DFT results

## Si$_3$CSn$_2$ (space group #44), -0.75% biaxial strain in the (100) plane
r2SCAN results
volume: 20.5 Å³ per atom

## NICl (space group #2)
rVV10 results
highest zone-centre vibration of the computed cell: 2292 cm⁻¹

## C (carbon) (space group #227), +3% shear strain between [110] and [001]
HSE06 results
calculated smallest direct gap: 6.521 eV
experiment: unstrained C (Fd-3m): smallest direct gap = 7.3 eV (ultraviolet reflectance with Kramers-Kronig analysis)

## TeO2 (space group C2)
PBEsol results
remark: doubtful: it relaxed to a cell whose proportions differ from the given one's by over 8%; without LO-TO splitting
top optical phonon: 716 cm⁻¹
experiment: TeO2 (alpha-TeO2 tetragonal, P41212): highest zone-centre phonon = 784 cm⁻¹ (single crystal, polarized Raman)

## Mg4SSe2Te (space group C2/m)
HSE06 results
remark: doubtful
mean electron mass: 0.28 electron masses

## Ba3HfTi2P6 (space group C2/m)
r2SCAN results
energy of formation: -1.17 eV per atom

## ReRh$_2$ (space group #63), +2% biaxial strain in the (010) plane, other dimensions held
r2SCAN+SOC results
density of states within about 0.2 eV of the Fermi level: 0.655 states/eV per atom
energy relative to the unstrained cell: 26.06 meV/atom
mean in-plane stress, positive in tension: 14.17 GPa

## ScBiS$_2$ (space group #15), -2.4% uniaxial strain along [010], other dimensions held
r2SCAN results
density of states within about 0.2 eV of the Fermi level: 0.117 states/eV per atom
energy relative to the unstrained cell: 4.081 meV/atom
uniaxial stress, positive in tension: -2.365 GPa

## Li$_2$BaGeSe$_2$S$_2$ (space group #42)
r2SCAN+SOC results
volume: 24.2 Å³ per atom

## Ba$_2$CdB$_2$O$_6$ (space group #12), +2% uniaxial strain along [010]
HSE06 results
calculated band gap: 5.08 eV

## PbS (space group P4/nmm)
r2SCAN+rVV10 results
density: 7.681 g/cm³
mean distance to the nearest neighbour: 2.837 Å
lattice constant a: 5.065 Å
lattice constant c: 4.033 Å
mean distance from the S site to its 4 nearest neighbours: 2.837 Å
experiment: PbS (Fm-3m): density = 7.61 g/cm³ (298 K)

## YSH (space group #187), +1.6% biaxial strain in the (11-20) plane
DD-r2SCANH results
calculated band gap: 2.99 eV

## LaBiIn$_2$O$_6$ (space group #44)
HSE06 results
calculated band gap: 3.99 eV

## BeCd$_2$HgTe$_4$ (space group #121)
LDA results
energy of formation: -0.29 eV per atom

## Cu2Al2SeS3 (space group C2), +1% uniaxial strain along [010]
PET-OMAD-S (machine-learned potential) results
volume: 18.8 Å³ per atom

## LuNi$_2$P$_2$ (space group #164)
WC results
density of states within about 0.2 eV of the Fermi level: 0.766 states/eV per atom